First-principles data

formula; symmetry; system; theory; atomic volume [Å³ per atom]; measured
Ca3N2 (tricalcium dinitride); P-3m1; +2.4% (10-10) biaxial strain; TPSSh; 17.8; -
Hf3Zr3C; P1; -; DFT-r2SCAN; 20.7; -
RbYTe2; R-3m; -; PET-OMat-S (machine-learned potential); 38.0; -
Sc3Rh3FeCo2Cd3; Imm2; -; PET-OMat-S (machine-learned potential); 16.3; -
ordered Cd0.75Hg0.25SbAs; R3m; +1.5% (0001) biaxial strain; DFT-PBEsol; 24.9; -
Ag3CuCl4; I-42m; +1.2% biaxial strain in the (100) plane; r2SCAN+rVV10; 24.0; -
C54 TiGe2; Fddd; -; DFT-PBEsol; 15.5; volume 15.97 Å³/atom (diffraction)
Ca2N2H; C2/c; -; DFT-r2SCAN; 14.8; -
Fe5Hf; F-43m; -; DFT-r2SCAN; 13.3; -
RhMgSb; F-43m; -; HISS; 19.5; -
SrB2C2; P4/mbm; -; SCAN; 11.9; -
EuLa2O4I; P4/mmm; -; DFT-HSE06; 20.3; -